compound & space group & case & theory & result & experiment \\
\hline
InGaTe2 & R3m & - & HSE06+D3 & calculated least direct gap 0.86 eV; density 5.85 g/cm³; energy above competing phases 28 meV/atom & - \\
tetragonal AlCo₄Mn₂Nb & P4/mmm, No. 123 & - & r²SCAN & density 7.82 g/cm³; energy above competing phases 24 meV/atom; cohesive energy 4.72 eV/atom; states at Fermi level 0.25 per eV per atom & - \\
NiAs-type ScTe & - & start: PBEsol & G₀W₀@PBEsol & lifetime of electrons at 2 eV by G0W0 from PBEsol 1.6 fs; inelastic mean free path of electrons at 2 eV by G0W0 from PBEsol 0.4 nm; lifetime of holes at 2 eV by G0W0 from PBEsol 12.2 fs; inelastic mean free path of holes at 2 eV by G0W0 from PBEsol 6.0 nm; inelastic mean free path of electrons at 5 eV by G0W0 from PBEsol 0.7 nm & - \\
monoclinic AlScO₃ & C2/m, No. 12 & - & r²SCAN+rVV10 & formation energy -3.60 eV/atom & - \\
tetragonal Re₃Mo₄W₅C₁₂ & P4/mmm, No. 123 & - & r²SCAN & bulk modulus 297 GPa & - \\
orthorhombic Bi₂O₂ICl & Pmma, No. 51 & (001) face & r²SCAN+rVV10 & ionization potential 6.90 eV & - \\
A15 AuTi₃ & - & - & r²SCAN & formation energy -0.39 eV/atom & - \\
orthorhombic ordered AlSb₀.₂₅As₀.₇₅ & Pmn2₁, No. 31 & (110) face & r²SCAN+rVV10 & surface energy 0.83 J/m2 & - \\
trigonal Ta₂YC₃ & P3̄m1, No. 164 & - & r²SCAN & volume 12.4 Å³/atom & - \\
orthorhombic Zn₃Tl₂Se₄ & Pmc2₁, No. 26 & - & HSE & calculated least direct gap 2.05 eV & - \\
BaLaNb2O3N3 & R3 & - & r²SCAN with the gap of HSE06, with independent particles & highest principal refractive index at 633 nm 3.81 & - \\
hexagonal Ga₂Se₃ & P6₁, No. 169 & temperature: 300 & Boltzmann equation in PET-MAD, on a structure that the potential relaxed and DFT didn't & mean lattice thermal conductivity at 300 K by the Boltzmann equation in a learned potential 3.58 W/(m K); lattice thermal conductivity in its best direction at 300 K by the Boltzmann equation in a learned potential 3.86 W/(m K); lattice thermal conductivity in its worst direction at 300 K by the Boltzmann equation in a learned potential 3.44 W/(m K); ratio of the best direction's lattice thermal conductivity to the worst's at 300 K by the Boltzmann equation in a learned potential 1.12; mean lattice thermal conductivity with one isotope of each element at 300 K by the Boltzmann equation in a learned potential 3.66 W/(m K); mean width of the phonons, as a share of their frequency, at 300 K by the Boltzmann equation in a learned potential 1.12 % & Ga2Se3 (α, F-43m): thermal conductivity = 0.51 W/(m K) (300 K) \\
rhombohedral Lu₂GeI₂ & R3̄m, No. 166 & - & r²SCAN+D4 & density 7.21 g/cm³; energy above competing phases -61 meV/atom & - \\
tetragonal AlRuRe & P4mm, No. 99 & (203) face & GGA-PBEsol & surface energy 3.02 J/m2 & - \\
monoclinic Cu₂SiTe₃ & Cc, No. 9 & - & r²SCAN & magnetic moment 0.00 μB/atom & - \\
triclinic K₈Hf₄O₂F₂₂ & P1̄, No. 2 & - & HSE & calculated band gap 6.21 eV & - \\
rhombohedral SnNaBr₃ & R3c, No. 161 & - & r²SCAN+rVV10 & largest coupling of a longitudinal thickness vibration 42.8 %; largest longitudinal piezoelectric stress coefficient 1.55 C/m²; largest transverse coefficient e31,f of a clamped film 1.17 C/m²; largest longitudinal piezoelectric voltage coefficient 426.6 mV m/N; largest harvesting figure e31,f²/ε 4.3 GPa; hydrostatic piezoelectric coefficient 90.7 pC/N & - \\
tetragonal ZnCdHg₂Se₄ & P4̄2m, No. 111 & - & r²SCAN & formation energy -0.52 eV/atom & - \\
trigonal MgLaIO₆ & P3̄1c, No. 163 & - & HSE & calculated least direct gap 5.30 eV; calculated band gap with spin-orbit coupling 5.25 eV; density 5.29 g/cm³; energy above competing phases -87 meV/atom & - \\
tetragonal ordered Ge₀.₇₅Si₀.₂₅S₂ & P4̄, No. 81 & - & r²SCAN & electronic permittivity by r2SCAN 5.56 & - \\
CuNb2O6 & I222 & - & r²SCAN+U & volume 11.9 Å³/atom & CuNb2O6 (Pbcn): volume = 11.26 Å³/atom (diffraction) \\
triclinic Hg₉Y₂Ge₄F₂₄ & P1̄, No. 2 & wavelength: 633, thickness: 10 & r²SCAN+D4 & redness a* 2; yellowness b* 7; chroma C* 7; share of sunlight that a flat surface absorbs 46 %; transmittance of daylight through a film 10 nm thick 77 %; width of the hyperbolic range of photon energy 1.25 eV & - \\
rhombohedral La₂BaSi₂S₂ & R3̄m, No. 166 & spin-orbit: if heavy & r²SCAN & phonon-limited resistivity at 300 K along the best direction 26.27 μΩ cm; ratio of the highest to the lowest resistivity by direction 52.33; phonon-limited resistivity at 77 K by Ziman's formula in r2SCAN, with any correction for spin-orbit coupling 4.54 μΩ cm; rise of the phonon-limited resistivity with temperature at 300 K in r2SCAN, with any correction for spin-orbit coupling 0.391 % per K; Drude lifetime of the electrons at 300 K in r2SCAN, with any correction for spin-orbit coupling 8.9 fs; plasma energy in r2SCAN, with any correction for spin-orbit coupling 3.75 eV & - \\
hexagonal Zn₄HgSr & P6̄m2, No. 187 & - & r²SCAN & root-mean-square Fermi velocity 8.31 10⁵ m/s; plasma frequency along a 5.24 eV; plasma frequency along b 5.24 eV; plasma frequency along c 6.43 eV & - \\
MAX-phase GaZr₂C & - & - & r²SCAN & density 6.44 g/cm³; energy above competing phases 38 meV/atom; cohesive energy 6.28 eV/atom; states at Fermi level 0.30 per eV per atom & - \\
NaGaTe2 & Cmc21 & - & r²SCAN & magnetic moment 0.00 μB/atom & - \\
SrNi7Al6O18 & P-1 & temperature: 300 & r²SCAN+U & share of the heat-carrying phonons' scattering that is by four-phonon collisions at 300 K by the Boltzmann equation in r2SCAN+U 4.5 %; free path beyond which half of the heat is carried at 300 K by the Boltzmann equation in r2SCAN+U 15.8 nm & - \\
monoclinic NaPS₂ & Cc, No. 9 & - & r²SCAN+rVV10 & volume 22.3 Å³/atom & - \\
rhombohedral Ti₂PbGeO₆ & R3, No. 146 & - & r²SCAN & electronic permittivity by r2SCAN 5.50 & - \\
monoclinic CuGe₂P₃ & Cc, No. 9 & temperature: 300 & Boltzmann equation in r²SCAN+rVV10 & mean lattice thermal conductivity in r2SCAN with dispersion forces at 300 K 39.7 W/(m K); lattice thermal conductivity in its worst direction at 300 K by the Boltzmann equation in r2SCAN 37.95 W/(m K); ratio of the best direction's lattice thermal conductivity to the worst's at 300 K by the Boltzmann equation in r2SCAN 1.11; mean width of the phonons, as a share of their frequency, at 300 K by the Boltzmann equation in r2SCAN 0.61 % & CuGe2P3 (phase not stated): thermal conductivity = 3.76 W/(m K) (300 K) \\
trigonal UPb₂BaRb₂O₉ & P3̄m1, No. 164 & - & the learned potential PET-OMATPES, at its own relaxed structure and not DFT's & volume in a learned potential, at its own relaxed structure 15.79 Å³ per atom; formation energy in a learned potential, at its own relaxed structures -2.168 eV per atom; energy above rivals in a learned potential, at its own relaxed structures 15 meV per atom & - \\
orthorhombic MnSiN₂ & Pna2₁, No. 33 & - & r²SCAN, with HSE06's ε∞ & static dielectric constant 9.8 & - \\